TaSiC2 in P3m1, no. 156 was studied in r2SCAN meta-GGA (remark: doubtful: it includes the strain energy of another functional's geometry), where its E_form equals -0.1 eV atom⁻¹.

In2Cd3SnO8 in Cm was studied in DFT (PBEsol), where its E_form equals -1.4 eV atom⁻¹.

Ga3PAs2 in P3m1, no. 156 was studied in DFT (PBE), where its E_form equals -0.4 eV atom⁻¹.

Within DFT (PBEsol), SrCaHf2O6 in P4/mmm is found to have an E_form of -3.3 eV atom⁻¹.

Within DFT (PBEsol), Ti3NbCo8 in R3m, no. 160 is found to have an E_form of -0.3 eV atom⁻¹.

Within MACE-MPA-0 (machine-learned potential), BaNi2GeSi in I4mm, no. 107 is found to have an E_form of -0.5 eV atom⁻¹.

Sc2InGaO6 in P-6m2, no. 187 was studied in DFT (PBEsol), where its E_form equals -2.6 eV atom⁻¹.

Gd2Ni8P in Amm2, no. 38 was studied in PBE+U, where its E_form equals -0.5 eV atom⁻¹.

Within MACE-MPA-0 (machine-learned potential), AlB5N4P2 in Cm, no. 8 (remark: doubtful: it includes the strain energy of another functional's geometry) is found to have an E_form of -0.5 eV atom⁻¹.

Be2HgZn3S6 in P3m1, no. 156 was studied in MACE-MPA-0+D3(BJ) (machine-learned potential), where its E_form equals -0.8 eV atom⁻¹.

C14 NbMn2 (spins ferromagnetic) was studied in DFT (PBE), where its E_form equals -0.2 eV atom⁻¹. In experiments on NbMn2 (P63/mmc), the formation enthalpy is -45.2 kJ/mol (at 298 K, by drop calorimetry).

La2Pd2ZnSn in Pc, no. 7 was studied in PET-OMat-S (machine-learned potential), where its E_form equals -0.8 eV atom⁻¹.

MAB phase Mo2AlB2 was studied in SCAN (remark: doubtful: it includes the strain energy of another functional's geometry), where its E_form equals -0.5 eV atom⁻¹.

Within revPBE+D3, Cd3SSeTe in P3m1, no. 156 is found to have an E_form of -0.5 eV atom⁻¹.

SrGa3 in Pm-3m was studied in PBE+D3(BJ), where its E_form equals -0.2 eV atom⁻¹.

Within PBE+D3(BJ), InGa2B2P5 in I-4m2, no. 119 is found to have an E_form of -0.1 eV atom⁻¹.